First-principles data

1. C10H14O4Pt [P-1], -1% biaxial strain in the (001) plane: r2SCAN+rVV10 atomic volume 8.9 Å³ per atom [experimental value: unstrained C10H14O4Pt (P-1): volume = 9.54 Å³/atom (200 K, diffraction)]
2. TiSnPtS6 [P3m1], on the lattice of NbSnPtS6: LDA computed E$_{gap}$ 0.30 eV
3. GaFeMn$_{4}$ [C2/m]: PET-OMat-S (machine-learned potential) formation energy from the elements -0.04 eV atom⁻¹
4. AlGa$_{4}$InN$_{6}$ [Pmm2]: PET-MAD-S 1.6 (machine-learned potential) Debye temperature Θ$_{D}$ from the average sound velocity 600.9 K
5. carbon disulfide [Cmce], -2.4% biaxial strain in the (001) plane, other dimensions held: HSE06+D3 threshold energy for strong absorption (10 per micrometer) 4.277 eV, power reflection coefficient at 589 nm 12.01 %, n(589 nm) 2.061, 589 nm extinction coefficient 0.000, n(193 nm) 0.147, 193 nm extinction coefficient 0.671
6. calcium orthogermanate [P2$_{1}$/c]: SevenNet-0 (machine-learned potential) (remark: without LO-TO splitting) highest-frequency Γ mode without LO–TO splitting 772 cm-1
7. InLa$_{2}$O$_{2}$ [I4/mmm], +0.8% biaxial strain in the (001) plane: GGA-PBEsol total energy per atom referenced to zero strain 0.744 meV/atom, average in-plane stress (tensile positive) 0.678 GPa
8. Ga$_{2}$IrLa [Cmcm]: GGA-PBEsol formation energy from the elements -0.72 eV atom⁻¹